Calculated properties

Crystal; Symmetry; Theory; Result; measured
Sc1 Tc2 W1; No. 225; r2SCAN+DMFT at 600 K with a fixed double counting; minimum of the magnetic-ion character at the VBM and at the CBM (DMFT, 0 if gapless or if the gap is set by a wide band) 0.00 %; -
AuAl; Pnma; DFT (r2SCAN); bulk modulus B0 116 GPa; -
Cs4KHg3F12; Im-3m; DFT (r2SCAN); mean atomic volume 19.9 A^3/atom; -
Fe2B7; Pbam; DFT (r2SCAN); formation energy from the elements -0.10 eV/atom; -
(21-31)-oriented CaCu5-type lanthanum pentanickel surface; -; DFT (r2SCAN); specific surface energy 1.88 J/m2; -
Ba2SrZn2P4; C2/m; LAK; formation energy from the elements -0.99 eV/atom; -
chalcopyrite MgSiP2; I-42d; DFT (LDA); mean atomic volume 20.3 A^3/atom; volume = 20.65 Å³/atom (diffraction)
Al3 Pt5; No. 55; DFT (PBEsol); "density 15.24 g/cm^3; energy above the convex hull of competing phases -2 meV/atom; total DOS at the Fermi energy 0.32 per eV per atom"; density = 15.342 g/cm³ (X-ray)